When SbO$_{2}$ (Cm, no. 8) (spin polarisation off) is calculated with r²SCAN, the calculated least direct gap is 2.12 eV. Measurements on SbO2 (Pna21) find a band gap of 3.26 eV (powder, UV-vis absorption at room temperature).